First-principles data

crystal & space group & case & method & remark & result & observed \\
\hline
GeSe & No. 194 & pressurized to 0.5 GPa & PBEsol & - & density of states within about 0.2 eV of the Fermi energy 0.170 states/eV per atom; Fermi velocity averaged over the Fermi surface 6.943 10⁵ m/s & - \\
CrPt12Sn3 & P4/mmm & - & r2SCAN & - & density of states within about 0.4 eV of the Fermi energy 0.626 states/eV per atom; spin polarisation near the Fermi level 36.87 %; max. atomic spin moment m_s 3.253 Bohr magnetons & - \\
ordered Cs0.4Na0.2Li0.4Br & No. 2 & - & r2SCAN & - & electron band mass 0.41 m_0 & - \\
Pt4Sc3Zn2 & No. 12 & - & PET-OMat-S (machine-learned potential) & - & bulk elastic modulus 114 GPa & - \\
ordered Hf0.5Zr0.5STe & - & nanosheet, in-plane uniaxial ε = +1.5%, ⊥ shortest lattice translation & LDA & - & vacuum work function 5.28 eV & - \\
Bi2SSe2 & No. 12 & - & TASK & - & calculated energy band gap 1.28 eV & - \\
ordered Ba0.5Sr0.5Ca2PBi & No. 99 & P4mm ordered phase, 0% dissimilar pairs & PBEsol+D3 & - & calculated energy band gap 0.99 eV & - \\
ordered Zr0.5Ti2.5N4 & No. 65 & - & r2SCAN & - & calculated energy band gap 0.00 eV & - \\
Hf3TiS8 & R-3m & - & rSCAN & doubtful: it includes the strain energy of another functional's geometry & heat of formation -1.74 eV atom⁻¹ & - \\
BaCaZrTiO6 & P4mm & on the lattice of BaPbZrTiO6 & AM05 & - & calculated minimum direct energy gap 1.989 eV & - \\
Cu3Fe2Co & Pm & - & r2SCAN & - & calculated energy band gap 0.00 eV & - \\
Br4Cl2CsLiTe & No. 5 & pressurized to 2 GPa & r2SCAN & doubtful: two programs disagree under PBEsol & hole effective mass (harmonic mean over directions) 4.777 m_0 & - \\
RuTi3 & No. 225 & - & PBEsol+DMFT & - & maximum long-time d-shell magnetic moment in the paramagnetic phase 0.716 Bohr magnetons; max. instantaneous d moment 1.782 Bohr magnetons; quasiparticle mass renormalization 1.412 & - \\
ordered NbS1.5Te0.5 & - & nanosheet & HSE06 & doubtful & vacuum work function 6.01 eV & - \\
Sn2SeTe & Pmn21 & on the lattice of Ge2SeTe & rev-vdW-DF2 & - & calculated energy band gap 0.00 eV & - \\
Cu2O4Y & No. 88 & (001)-plane biaxial strain: +3% & PBEsol & - & net magnetic moment μ 0.12 Bohr magnetons per atom & - \\
AgAuBr6Rb8 & No. 71 & - & PBEsol & - & average volume per atom 40.9 Å3/atom & - \\
Au7NiPd & No. 162 & - & MS1 & doubtful: it includes the strain energy of another functional's geometry & heat of formation 0.02 eV atom⁻¹ & - \\
C6H16O14 & P-1 & at 0.5 GPa & rVV10 & - & electron band mass 0.67 m_0 & - \\
B2O4Sr & No. 66 & cell parameters taken from CaB2O4 & PBEsol & - & onset energy of strong light absorption (abs. coeff. 10/μm) 8.783 eV; reflectivity at 589 nm 8.038 %; n(589 nm) 1.791; extinction coefficient k at 589 nm 0.000; n(193 nm) 1.984; extinction coefficient k at 193 nm 0.055 & unstrained B2O4Sr (Pbcn): refractive index = 1.65 (powder, at 589 nm, middle principal value, grain immersion) \\
CaCr7O12 & No. 204 & - & PBEsol & - & density of states within about 0.4 eV of the Fermi energy 0.481 states/eV per atom; spin polarisation near the Fermi level 99.83 %; max. atomic spin moment m_s 3.018 Bohr magnetons & - \\
C7H5As & No. 7 & - & r2SCAN+D3(BJ) & - & shear modulus (VRH average) 3.17 GPa; Young's modulus E in the Hill approximation 8.34 GPa; ν (Hill average) 0.315 & - \\
ordered Mg0.2Cd0.4Hg0.4S & No. 160 & pressurized to 8 GPa & revTPSS & - & electron band mass 0.10 m_0 & - \\
ZrGeSi2O8 & Pm & - & HSE06 & - & calculated minimum direct energy gap 3.201 eV; hole effective mass (harmonic mean over directions) 1.625 m_0 & - \\